When MgHgSeTe (Pmm2, #25) is calculated with DFT-PBEsol, the cell volume per atom is 31 Å³/atom.
When NaCl-type SnSe is calculated with DFT-r2SCAN, the cell volume per atom is 27 Å³/atom. As measured, it has a volume of 27.27 Å³/atom (diffraction).
We ran r2SCAN+D3(BJ) on SnHfSSe3 (Pm) and found that its cell volume per atom is 25 Å³/atom.
When SnWTe4 (P-6m2, #187) is calculated with rev-vdW-DF2, the cell volume per atom is 28 Å³/atom.
When MnPtNi6 (P4/mmm, #123) (under 20 GPa pressure) is calculated with DFT-PBE, the cell volume per atom is 11 Å³/atom.
When SnSi3C2Ge2 (Cm, #8) (uniaxial strain ∥ [001]: -2%) is calculated with GFN1-xTB (tight binding), the cell volume per atom is 17 Å³/atom.
When CdZnTe2 (P3m1) is calculated with CHGNet 0.3.0+D3(BJ) (machine-learned potential), the cell volume per atom is 31 Å³/atom.
When CsBaBr3 (Pnma, #62) is calculated with DFT-PBEsol, the cell volume per atom is 40 Å³/atom.